* BaMgAu2Ga2 (P-3m1): MACE-MPA-0 (machine-learned potential) bulk modulus 54 GPa
* GaInZn$_3$O$_6$ (R3m, #160): r2SCAN+D3(BJ) computed smallest direct gap 1.582 eV
* Mo$_2$Zr$_3$TiC$_3$ (P3m1, #156): MACE-MPA-0 (machine-learned potential) bulk modulus 148 GPa
* Cu$_5$W (R32, #155): DFT (LDA) density of states within about 0.2 eV of the Fermi level 0.899 states/eV per atom, largest spin moment on one atom 0.000 μB
* Al$_3$Hg$_2$ZnSc$_6$ (Cmmm, #65): SOGGA energy of formation -0.5 eV per atom
* ordered Ba$_{0.5}$Sr$_{0.5}$WO$_4$ (I-4m2, #119): PBE0 computed band gap 6.9 eV
* TiY$_3$N$_4$ (Cmmm, #65), on the lattice of Y3ZrN4: DFT-HSE06 computed band gap 0.0 eV
* A15 Mo$_3$Si: HISS computed band gap 0.0 eV [measured: band gap = 0 eV (a metal, no gap)]
* VZrS$_4$ (Cm, #8), on the lattice of ZrMoS4: HSE06+D3(BJ) net moment 0.2 μB per atom
* NbPdCu4 (F-43m): DFT-PBEsol lowest optical phonon at the zone centre (negative if imaginary) 103.2 cm⁻¹, electron-phonon coupling constant λ 0.575, electrons' mean free path at 300 K 2.484 nm
* KBeSb (P63/mmc): DFT-PBEsol elastic constant C13 8.18 GPa, elastic constant C33 46.38 GPa, elastic constant C44 15.41 GPa, Poisson's ratio (Hill average) 0.203, longitudinal speed of sound in a polycrystal 4.394 km/s, transverse speed of sound in a polycrystal 2.683 km/s
* LaY$_2$Si$_6$ (P6/mmm, #191), on the lattice of Ca2LaSi6: DFT-r2SCAN (remark: doubtful) density of states within about 0.2 eV of the Fermi level 0.550 states/eV per atom
* ordered Ga$_{0.25}$In$_{0.5}$Al$_{0.25}$N (Cmmm, #65): DFT-PBEsol energy of formation -0.2 eV per atom
* InBN$_2$ (P-4m2, #115): DFT (LDA) computed smallest direct gap 0.819 eV
* Ge2As2Te5 (P-3m1), -1.5% uniaxial strain along [11-20]: CAM-B3LYP computed band gap 2.3 eV
* NbTa$_2$VC$_4$ (P4/mmm, #123): mBEEF density of states within about 0.2 eV of the Fermi level 0.423 states/eV per atom
* Cu$_3$AsSe$_3$S (R3m, #160): DFT-PBEsol longitudinal speed of sound in a polycrystal 4.345 km/s, transverse speed of sound in a polycrystal 1.972 km/s, elastic Debye temperature 243.1 K
* CuBa$_2$S$_3$ (Immm, #71): DFT-PBEsol density of states within about 0.2 eV of the Fermi level 0.111 states/eV per atom
* AgCd2AlTe4 (I-42m): DFT-HSE06 (remark: without LO-TO splitting) top optical phonon 303 cm⁻¹
* hexagonal diamond Si (P6$_3$/mmc, #194): GFN1-xTB (tight binding) volume 22 Å³ per atom [measured: Si (Fd-3m): volume = 20.02 Å³/atom (diffraction)]
* Al$_3$SeS (P2/m, #10): DFT-r2SCAN mean distance from the Al site to its 6 nearest neighbours 2.832 Å
* InAl3P3As (P3m1): DFT-PBEsol energy of formation -0.4 eV per atom
* CrTa$_3$ (Immm, #71), on the lattice of V3Cr: DFT-r2SCAN density of states within about 0.2 eV of the Fermi level 0.700 states/eV per atom, mean Fermi velocity 5.675 10⁵ m/s
* B$_2$NP (P-4m2, #115), +2% uniaxial strain along [001]: DFT-PBEsol volume 9 Å³ per atom
* RhV$_2$Si$_2$ (P4/mbm, #127): DFT-HSE06 density of states within about 0.2 eV of the Fermi level 0.502 states/eV per atom
* AlSc$_4$AgSe$_8$ (P-42m, #111): DFT-r2SCAN mean electron mass 3.15 electron masses
* Ru$_2$YMg$_2$ (I4/mmm, #139): DFT-HSE06 elastic constant C44 36.92 GPa, largest spin moment on one atom 1.206 μB
* In$_2$ScN$_3$ (P-3m1, #164), -0.75% biaxial strain in the (0001) plane: DFT-PBEsol (remark: doubtful) static permittivity 38
* CdK$_2$GeSe$_4$ (I-4, #82): SevenNet-0+D3(BJ) (machine-learned potential) energy of formation -0.8 eV per atom
* CaTeF$_6$ (Fm-3m, #225): DFT-PBEsol energy of formation -2.8 eV per atom
* Zn$_2$CdTe$_3$ (Cmc2$_1$, #36): DFT-PBEsol hole mass (harmonic mean over directions) 0.207 m_e, shear modulus (Hill average) 19.35 GPa, Young's modulus (Hill average) 50.97 GPa, Poisson's ratio (Hill average) 0.317, longitudinal speed of sound in a polycrystal 3.532 km/s
* TiCu3 (Pmmn), -2% uniaxial strain along [010]: DFT-PBEsol volume 12 Å³ per atom